NbTi3Si2Ge2 [Pmmm, No. 47], point defect Al_Ge, with 12.5% aluminum
functional: GGA-PBEsol
near-Fermi-level density of states (DOS, window half-width ≈ 0.4 eV): 0.618 states/eV per atom

Mg5Cd [C2/m, No. 12]
functional: GGA-PBE
a: 5.484 Å
b-axis lattice constant: 9.509 Å
cell parameter along the c axis: 10.26 Å
ρ: 2.904 g/cc
mean nearest-neighbor separation: 3.113 Å
∠(a, c) of the conventional cell: 90.55 °

TiTaAl6 [P4/mmm, No. 123], point defect v_Al (q = 0) (next to 8 Al and 4 Ti), 32-atom supercell
functional: GGA-PBEsol
near-Fermi-level density of states (DOS, window half-width ≈ 0.4 eV): 0.420 states/eV per atom

ordered Si0.25Ge0.75O2 [P3m1, No. 156]
functional: LDA
remark: doubtful: it includes the strain energy of another functional's geometry
enthalpy of mixing ΔH_mix from the P63/mmc end members SiO2 and GeO2: 9.467 meV atom⁻¹

γ′-Cu3Al(100) surface, 6.4 Å thick film
functional: revPBE
work function: 4.61 eV

Mn2FeCoPd2Ni10 [I4/mmm]
functional: GGA-PBEsol
ρ: 9.404 g/cc
mean nearest-neighbor separation: 2.458 Å
a: 5.059 Å
cell parameter along the c axis: 14.14 Å
Fe–neighbour distance averaged over the 12 closest atoms: 2.473 Å
Co–neighbour distance averaged over the 12 closest atoms: 2.465 Å

ordered GaP0.5As0.5(11-20) surface [P3m1, No. 156], 3.9 Å thick film
functional: GGA-PBEsol
EA: 3.84 eV

LaYTe6 [Amm2, No. 38], atomically thin sheet, 1-layer-thick film
functional: PET-OMAD-S (machine-learned potential)
remark: doubtful: it includes the strain energy of another functional's geometry
formation energy per atom: -0.94 eV atom⁻¹

WMo3Te8 [Imm2], neutral Mo interstitial, 24-atom cell
functional: GGA-PBE
remark: doubtful
net spin magnetisation per cell: 0.140 Bohr magnetons
maximum spin magnetic moment on a single atom: 0.033 Bohr magnetons

Hg2SiO4 [Fddd, No. 70], point defect Ga_Si, 1 out of 4
functional: PBE+D3(BJ)
a: 6.517 Å
b-axis lattice constant: 10.66 Å
cell parameter along the c axis: 11.56 Å
average bond length at the dopant site (4 nearest neighbors): 1.866 Å
per-atom volume change ΔV/V_0: -0.434 %

gallium nitride (GaN), (001)-oriented film, ~8 Å thick
functional: GGA-PBEsol
a: 2.986 Å
mean nearest-neighbor separation: 2.088 Å
z_max − z_min of the atomic positions: 6.351 Å

VTaC2(10-10) surface [R-3m, No. 166], 3.5 Å thick film
functional: PET-MAD-S 1.6 (machine-learned potential)
E_surf: 2.94 J/m^2

Li7Mg [Im-3m, No. 229]
functional: GGA-PBE
remark: doubtful
ΔH_mix from the Im-3m end members Li and Mg: -23.62 meV atom⁻¹

Sc2Ge2S5 [P-3m1, No. 164], atomically thin sheet, thickness of 2 layers
functional: rev-vdW-DF2
EA: 5.20 eV

WC-type tungsten mononitride(11-20) surface, 5.7 Å thick film
functional: WC
work function: 4.30 eV
observed: WN (phase not stated): work function 5 eV (capacitor top electrode material)

HfSnS4, point defect Cl_S (next to 2 Hf and 1 Sn) in a sheet, with 12.5% chlorine
functional: MS2
remark: doubtful
work function: 5.25 eV

2H-tungsten disulfide, atomically thin sheet, thickness of 4 layers
functional: HSE06@PBE
EA: 3.68 eV
observed: WS2 (R3m): electron affinity 3.62 eV (film, 1 layer, inverse photoemission with UPS)

ordered Ba1.5Sr0.5S3 [Imm2, No. 44]
functional: r²SCAN
orientationally averaged effective hole mass (harmonic average): 1.144 m_0

ordered Ga0.5Al0.5P, (11-20)-oriented film, thickness ≈ 8 Å, indexed as {110} in the underlying cubic cell, Sb substituted for the outermost P
functional: GGA-PBE
ionisation energy: 4.17 eV

WMoTe3S, atomically thin sheet
functional: GGA-PBE
remark: doubtful
EA: 3.97 eV

ordered Si0.5Ge0.5 [P6_3/mmc, No. 194], point defect v_Ge (q = 0), 32-atom supercell
functional: GGA-PBEsol
mean radial displacement of the defect's first coordination shell (positive outward): -0.171 Å
maximum host-atom displacement Δr_max: 0.398 Å

CuCrOS [Pm, No. 6], point defect v_O (q = 0) (site 1 of 2), 32-atom supercell
functional: LDA
net spin magnetisation per cell: 0.000 Bohr magnetons
maximum spin magnetic moment on a single atom: 2.588 Bohr magnetons

Cd2SiGeAs4 [I-4]
functional: r²SCAN
formation energy per atom: -0.18 eV atom⁻¹

rhombohedral AgBiSe2 [R-3m]
functional: GGA-PBEsol
a: 4.132 Å
cell parameter along the c axis: 19.29 Å
ρ: 8.294 g/cc
mean nearest-neighbor separation: 2.843 Å
Se–neighbour distance averaged over the 6 closest atoms: 2.878 Å
observed: a = 4.165, c = 19.793 Å (diffraction); AgBiSe2 (P-3m1): density 7.95 g/cm³ (300 K, X-ray density)

SnPtS2Se2 [Pm, No. 6], atomically thin sheet, thickness of 2 layers
functional: PBE+D3(BJ)
cleaving energy: 0.49 J/m^2

Fe3Sn [P6_3/mmc, No. 194], point defect Ge_Sn, 1 out of 6
functional: GGA-PBEsol
a: 5.294 Å
cell parameter along the c axis: 4.247 Å
average bond length at the dopant site (12 nearest neighbors): 2.612 Å
per-atom volume change ΔV/V_0: -2.244 %

indium phosphide (InP), (110)-oriented film, approximately 8 Å thick, with Sb on the outermost P sites
functional: GGA-PBEsol
mean nearest-neighbor separation: 2.573 Å
z_max − z_min of the atomic positions: 7.524 Å
distance from a substituted site to the nearest host atom in the film: 2.742 Å

Cd6SSe5 [R3, No. 146], point defect v_Cd (q = 0) (site 4 of 4), 24 atoms per supercell, pure elements as reference
functional: r²SCAN
E_f: 4.04 eV

ordered Ta0.5Nb0.5P [Cm, No. 8]
functional: RPBE
remark: doubtful: it includes the strain energy of another functional's geometry
formation energy per atom: -0.95 eV atom⁻¹

MgSiN2 [R-3m], In substituting for Mg, 1 in 7
functional: GGA-PBE
calculated width of the largest electronic gap close to E_F: 3.135 eV
calculated HOMO-LUMO gap: 0.000 eV
observed: undoped MgSiN2 (Pna21): band gap 5.6 eV (X-ray emission and absorption)

ordered Ge1.5Si1.5N4 [Cc, No. 9], point defect B_Ge (site 1 of 3), 1 out of 6
functional: GGA-PBE
a: 7.947 Å
b-axis lattice constant: 13.81 Å
cell parameter along the c axis: 5.727 Å
average bond length at the dopant site (4 nearest neighbors): 1.631 Å
per-atom volume change ΔV/V_0: -4.185 %

La3Co4Sn13 [Pm-3n], Al substituting for Sn (12-fold site), 1 in 26
functional: r²SCAN
substitutional energy: 0.30 eV